First-principles data

orthorhombic GeSi4 (space group Imma), Si_{Ge}^{0}, 30-atom cell / HSE06@PBE / theoretical maximum gap around the Fermi energy 1.023 eV / theoretical energy gap between occupied and unoccupied states 1.023 eV [observed: Si0.8Ge0.2 (alloy, amorphous): optical gap 1.62 eV (film, hydrogenated (a-Si1-xGex:H), glow discharge)]
trigonal Ga3PAs2 (space group P3m1) / GGA-PBE / theoretical maximum gap around the Fermi energy 0.394 eV / theoretical energy gap between occupied and unoccupied states 0.394 eV
rhombohedral Al7AsSb6 (space group R3m) / r²SCAN / theoretical maximum gap around the Fermi energy 0.784 eV / theoretical energy gap between occupied and unoccupied states 0.784 eV
orthorhombic SnSiO4 (space group Cmmm), under +1.5% of biaxial strain in the (010) plane ({110} on the underlying tetragonal axes) / GGA-PBE / theoretical maximum gap around the Fermi energy 1.791 eV / theoretical energy gap between occupied and unoccupied states 1.791 eV
rhombohedral Ga2Al5As5Sb2 (space group R3m), Sb_{As}^{0} (site 5 of 5), 42-atom cell / GGA-PBEsol / theoretical maximum gap around the Fermi energy 0.264 eV / theoretical energy gap between occupied and unoccupied states 0.264 eV
orthorhombic VAsO5 (space group Pmn21), Mo_{As}, 1 in 4 / HSE03 (remark: doubtful) / theoretical maximum gap around the Fermi energy 1.539 eV
SnPS3, two-dimensional structure / HSE06@PBE / theoretical maximum gap around the Fermi energy 2.319 eV / theoretical energy gap between occupied and unoccupied states 2.319 eV
hexagonal Al2SeS (space group P-6m2) / HSEsol / theoretical maximum gap around the Fermi energy 1.812 eV / theoretical energy gap between occupied and unoccupied states 1.812 eV
orthorhombic Ge3Si3N8 (space group Imm2), In_{Si} (4-fold site), 1 in 6 / HSE (remark: doubtful: the moment doesn't fit the electron count, so bands are partly filled on this k-mesh) / theoretical maximum gap around the Fermi energy 2.798 eV / theoretical energy gap between occupied and unoccupied states 0.000 eV / total magnetic moment per cell 0.735 μB / largest single-site spin moment (m_max) 0.175 μB
monoclinic copper indium gallium oxide (Cu4InGa3O8) (space group P2/m) / mBJ / theoretical maximum gap around the Fermi energy 1.121 eV / theoretical energy gap between occupied and unoccupied states 1.121 eV
gamma-Si3N4 (space group Fd-3m), In substituting for Si (6-fold site), 1 in 12 / HSEsol / theoretical maximum gap around the Fermi energy 2.633 eV / theoretical energy gap between occupied and unoccupied states 0.000 eV [observed: undoped Si3N4 (cubic spinel, Fd-3m): band gap 4.8 eV (powder, soft X-ray absorption and emission spectroscopy)]
Al4P3Sb (space group P1) / HSE06@PBE / theoretical maximum gap around the Fermi energy 1.312 eV / theoretical energy gap between occupied and unoccupied states 1.312 eV